RuIn₃ [P4₂/mnm], ε_[110] = +1.6%, uniaxial
functional: r2SCAN
lattice parameter a: 7.073 Å
c: 7.239 Å
D_calc: 8.172 g/cc
average distance from each atom to its closest neighbor: 2.678 Å
min. In–1NN distance: 2.654 Å
longest In bond length in the first coordination shell: 2.787 Å
experiment: unstrained RuIn3 (P42/mnm): a = 7.003, c = 7.247 Å (diffraction)